Calculated properties

## lithium oxide (space group Fm-3m)
GGA-PBEsol results
computed band gap: 4.77 eV
experimental value: band gap 8.0 eV

## ordered GaP0.4As0.6 (space group I-4m2), under uniaxial strain of -0.5% in the [100] direction
PET-OMAD-S+D3(BJ) (machine-learned potential) results
volume: 20.9 Å³ per atom

## ordered Ba1.5Sr0.5ZrNbO6 (space group I4mm)
SevenNet-0 (machine-learned potential) results
lowest optical phonon at the zone centre (negative if imaginary): -76.88 cm⁻¹

## fcc silver
EAM (force field) results
volume: 17.1 Å³ per atom
experimental value: volume 16.87 Å³/atom (diffraction)